Calculated properties

When Ba2AuO2Cl (R-3m) is calculated with r2SCAN+rVV10, the density is 5.85 g cm⁻³, the energy relative to competing phases is 11 meV per atom and the cohesive energy per atom is 4.86 eV per atom.
We ran r2SCAN+rVV10 on trigonal zirconium oxysulfide (P3m1, No. 156) and found that its enthalpy of formation is -2.62 eV per atom.
When tetragonal CsKCa2F6 (P4/mmm, No. 123) is calculated with r2SCAN0, the computed bandgap is 10.09 eV.
We ran r2SCAN+U+rVV10 on cubic K2CoCl6 (Fm-3m, No. 225) and found that its computed bandgap is 0.00 eV.
When orthorhombic MnZn (Pmma, No. 51) is calculated with r²SCAN, the mean atomic volume is 14.1 Å³/atom. As measured, MnZn (Pm-3m) has a volume of 14.47 Å³/atom (diffraction).
We ran DD-r2SCANH with spin-orbit coupling on monoclinic strontium zinc tungstate (C2/m, No. 12) and found that its computed bandgap is 5.39 eV.
When tetragonal YCuOSe (P4/nmm, No. 129) is calculated with r²SCAN, the density is 6.27 g cm⁻³, the energy relative to competing phases is 13 meV per atom and the cohesive energy per atom is 5.53 eV per atom.
We ran PET-OMATPES scaled to r2SCAN, in a cluster expansion on structures that the potential relaxed and DFT didn't on rhombohedral Ba2NiFeO6 (R-3m, No. 166) (pair: Fe Ni) and found that its DFT-scaled disordering temperature from a machine-learning potential's cluster expansion is 2125 K, its antisite concentration at 1000 K from a DFT-scaled cluster expansion of a machine-learned potential is 1.2 % and its DFT-scaled ordering energy (ML potential cluster expansion) is 30 meV per atom.
We ran HSE06 on tetragonal CsNaCdTe2 (I-4m2, No. 119) and found that its computed minimum direct energy gap is 1.99 eV.
When rhombohedral Yb2NiSi (R3m, No. 160) is calculated with PBE, the density is 7.28 g cm⁻³, the energy relative to competing phases is 39 meV per atom, the cohesive energy per atom is 3.65 eV per atom and the density of states at the Fermi energy is 1.45 per eV per atom.
We ran PBE on orthorhombic Li2ReN3 (Imm2, No. 44) and found that its density is 5.40 g cm⁻³ and its cohesive energy per atom is 4.90 eV per atom.
When Mg3ZnS4 (Pmn21) is calculated with r2SCANh, the computed bandgap is 4.38 eV.
We ran r²SCAN on trigonal Li2SnN2 (P-3m1, No. 164) and found that its high-frequency dielectric constant ε_∞ (r2SCAN) is 5.72.
When TlAgTiF7 (P21) is calculated with r2SCAN+U, the density is 5.38 g cm⁻³ and the energy relative to competing phases is 51 meV per atom.
When Rb2PtAs2S6 (P-3) is calculated with r2SCAN+rVV10, the enthalpy of formation is -0.68 eV per atom.
We ran r2SCAN+rVV10 on tetragonal Ba2PdI4 (P4/mmm, No. 123) and found that its mean atomic volume is 39.5 Å³/atom.
When tetragonal KIr2P2 (I4/mmm, No. 139) is calculated with r²SCAN, the density is 7.99 g cm⁻³, the energy relative to competing phases is -86 meV per atom, the cohesive energy per atom is 5.11 eV per atom and the density of states at the Fermi energy is 0.22 per eV per atom.
We ran r²SCAN on CsRbK4O3 (Ama2) and found that its magnetic moment is 0.00 Bohr magnetons per atom.
We ran r²SCAN on cubic LiSn (Pm-3m, No. 221) and found that its mean atomic volume is 20.1 Å³/atom. As measured, LiSn (P2/m) has a volume of 20.53 Å³/atom (diffraction).
We ran r2SCAN+rVV10 on orthorhombic PdRuF7 (Imma, No. 74) and found that its maximum magnetic moment on an individual atom is 1.46 Bohr magnetons, its spontaneous magnetization is 0.09 T, its absolute spin polarisation at the Fermi level is 100 % and its min(E_non-FM) − E_FM is -73 meV per magnetic atom.
When cubic MoIr3 (Pm-3m, No. 221) is calculated with PBE, the mean atomic volume is 14.7 Å³/atom. As measured, MoIr3 (P63/mmc) has a volume of 14.29 Å³/atom (diffraction).
We ran r2SCAN+rVV10 on triclinic V2Mo2O11 (P-1, No. 2) and found that its shear modulus μ is 48 GPa and its Young's modulus (Y) is 125 GPa.
We ran r2SCAN+U on orthorhombic LiCrGeO4 (Imma, No. 74) and found that its maximum magnetic moment on an individual atom is 2.43 Bohr magnetons, its spontaneous magnetization is 0.00 T and its min(E_non-FM) − E_FM is -12 meV per magnetic atom.
We ran r²SCAN on SrAuAl2Si (I4mm) and found that its mean atomic volume is 20.3 Å³/atom.
When orthorhombic As2Se2S (Cmc21, No. 36) is calculated with DD-RSH-CAM with spin-orbit coupling, the computed bandgap is 1.93 eV. When As2Se2S (amorphous) is measured, the optical gap is 1.62 eV (298 K, glass; edge at 15% transmission, 0.178 cm thick (absorption about 8 cm-1), optical transmission).
We ran PBE on cubic LuCuSn (F-43m, No. 216) and found that its enthalpy of formation is -0.54 eV per atom.
When cubic zinc thioaluminate (Fd-3m, No. 227) is calculated with PBE, the magnetic moment is 0.00 Bohr magnetons per atom.
We ran HSE06 on orthorhombic Ca2HgAs2 (Cmc21, No. 36) and found that its computed bandgap is 0.88 eV.
We ran r²SCAN on cubic Ni2BeZn (Fm-3m, No. 225) and found that its magnetic moment is 0.08 Bohr magnetons per atom.
We ran r²SCAN on Pt3Ga (I-4) and found that its density is 17.80 g cm⁻³, its energy relative to competing phases is 146 meV per atom, its cohesive energy per atom is 5.30 eV per atom and its density of states at the Fermi energy is 0.44 per eV per atom.
When triclinic LiTi2Cl6 (P-1, No. 2) is calculated with r2SCAN+rVV10, the mean atomic volume is 21.4 Å³/atom.
When orthorhombic Mg5V4O9 (Immm, No. 71) is calculated with r²SCAN, the maximum magnetic moment on an individual atom is 2.12 Bohr magnetons, the spontaneous magnetization is 0.00 T and the min(E_non-FM) − E_FM is -295 meV per magnetic atom.